DFT results

SCAN gives CuRu₄Ti₃ (#166) (at the lattice parameters of Ti₃Ru₄Al) a density of states within about 0.2 eV of the Fermi level of 0.649 states/eV per atom.
PET-OMat-S (machine-learned potential) predicts that Pt₂TeY₂ (#187) has a lowest optical phonon at the zone centre (negative if imaginary) of 59.28 cm⁻¹.
rSCAN gives Al₃As₂P (#119) ((110)-plane biaxial strain: +0.8%) a calculated band gap of 1.7 eV.
DFT-PBEsol predicts that Cl₂F₄GaTl (#12) (remark: doubtful) has a hole mass (harmonic mean over directions) of 1.250 m_e.
DFT-r2SCAN predicts that Bi₂Cs₂O₅ (#1) has a static permittivity of 10.
DFT-r2SCAN predicts that AsCaClO₂ (#11) has a mean electron mass of 0.78 m_e.
DFT-r2SCAN predicts that SnSi3 (Imm2) (+1.6% uniaxial strain along [001], other dimensions held) has a lowest optical phonon at the zone centre (negative if imaginary) of 51.49 cm⁻¹.
PET-OMAD-S (machine-learned potential) predicts that Pb₃SnTe₄ (#166) has a volume of 33 Å³/atom.
DFT (LDA) gives β-GaS (#194) (P63/mmc starting geometry) a volume of 21 Å³/atom. As measured, it has a volume of 21.57 Å³/atom (diffraction).
DFT-r2SCAN predicts that I₃Li₇O₂ (#139) has a mean electron mass of 0.88 m_e.
PET-OMat-S+D3(BJ) (machine-learned potential) predicts that Cd₅S₂Te₃ (#44) has a shear modulus (Hill average) of 13.68 GPa, a Young's modulus (Hill average) of 37.28 GPa, a Poisson's ratio (Hill average) of 0.363, a longitudinal speed of sound in a polycrystal of 3.399 km/s, a transverse speed of sound in a polycrystal of 1.577 km/s and an elastic Debye temperature of 169.3 K.
PBEsol+DMFT predicts that NbO₇Sc₂V (#8) has a largest lasting moment of a d shell in the paramagnet of 1.896 μB and a largest instantaneous moment of a d shell of 2.151 μB.
MACE-MPA-0 (machine-learned potential) gives GeSY (#129) an energy of formation of -1.3 eV/atom.
DFT (LDA) predicts that Ca₂H₅Ir (#107) (at the lattice parameters of Sr₂IrH₅) has a calculated smallest direct gap of 0.712 eV.
DFT-r2SCAN gives CuNiGe3O8 (Cm) a highest zone-centre vibration of the computed cell of 747.0 cm⁻¹, a largest spin moment on one atom of 1.677 μB and an energy of mixing from Ni2Ge3O8 and Cu2Ge3O8 in the C2/m structure of 1.217 meV/atom.
HISS predicts that RaS2 (C2/c) (-1.6% biaxial strain in the (001) plane) (remark: without LO-TO splitting) has a top optical phonon of 520 cm-1.